Compound; Symmetry; Case; observed; Method; Remark; Mean atomic volume [Å³ per atom]
wurtzite cadmium selenide; P63mc; -; volume = 28.05 Å³/atom (diffraction); DFT-r2SCAN; -; 28.8
monoclinic DyFeAs3; C2/m; -; -; DFT-PBE; -; 18.8
CaCeRu2O6; R32; at 2 GPa; -; DFT-PBEsol; -; 11.3
B20 RuGe; -; -; -; DFT-PBE; -; 14.6
orthorhombic Mn2V2CrO8; Cmce; -; -; PBE+U; -; 12.4
tetragonal Pb2FeNbO6; P4/mmm; -1.6% (001) biaxial strain; -; MACE-MPA-0 (machine-learned potential); -; 13.1
monoclinic Hf2ZrCN2; C2; ordered variant in C2; -; PET-OMAD-S (machine-learned potential); -; 11.8
nevskite (bismuth monoselenide); -; -; BiSe (Fm-3m): volume = 26.87 Å³/atom (diffraction); PBE+D3(BJ); -; 29.0
rhombohedral InAlN2; R-3m; -; -; revPBE; -; 10.9
B2 nickel monoaluminide; Pm-3m; -; volume = 11.96 Å³/atom (diffraction); DFT-PBE; -; 12.1
monoclinic NiAuIn2; P2/m; +0.75% (100) biaxial strain; -; DFT-PBEsol; -; 19.5
tetragonal Pb2ZnF6; I4/mmm; under 5 GPa; -; optB88-vdW; -; 13.4
L12 PdFe3; Pm-3m; no spin; PdFe3 (Pm-3m): volume = 13.91 Å³/atom (diffraction); DFT-PBE; -; 11.5
trigonal W2MoReS8; P3m1; +1.6% (11-20) biaxial strain; -; PBE+D3(BJ); -; 17.7
hexagonal TaNb2N3; P-6m2; +2.25% (0001) biaxial strain; -; PET-OMat-S (machine-learned potential); -; 11.5
orthorhombic SbB7P8; Pmm2; -; -; PBE+D3(BJ); -; 16.0
monoclinic HfTiI8; P2; -; -; PET-OMat-S+D3(BJ) (machine-learned potential); -; 38.2
orthorhombic Ge7Si; Cmm2; -; -; MS2; -; 22.5
trigonal GaAlB2N4; P3m1; -; -; DFT (LDA); -; 8.2
orthorhombic GeSiO4; Cmmm; -1% (100) biaxial strain; -; RPBE; -; 9.0
trigonal Nb3Mn8Al; P3m1; -; -; DFT-PBE; -; 12.9
rhombohedral Mg3ZnO4; R-3m; -3% (0001) biaxial strain; -; SevenNet-0+D3(BJ) (machine-learned potential); -; 9.1
monoclinic cadmium metastannate; Cm; -1% (100) biaxial strain; -; DFT-PBE; -; 13.1
cubic CoNi3Cu8; Pm-3m; -; -; SevenNet-l3i5 (machine-learned potential); -; 13.6
cubic Rb2WI6; Fm-3m; -; -; DFT-r2SCAN; -; 40.9
rhombohedral In2PAs; R3m; -; -; SevenNet-l3i5 (machine-learned potential); -; 28.0
tetragonal Ba2HfPbO6; P4/mmm; [001] axis strained uniaxially by -2.4%; -; DFT-PBE; -; 15.3
cubic strontium hafnate; -; -; -; DFT-PBEsol; -; 13.8
hexagonal HfMoN2; P-6m2; -; -; MACE-MPA-0 (machine-learned potential); -; 12.4
tetragonal MnFe3; P4/mmm; -; -; DFT-r2SCAN; doubtful; 12.6
tetragonal MoGeSi; I4mm; -2.4% (110) biaxial strain; -; MACE-MPA-0 (machine-learned potential); -; 13.9
trigonal Ge2SbAsTe5; P3m1; -; -; rev-vdW-DF2; -; 28.8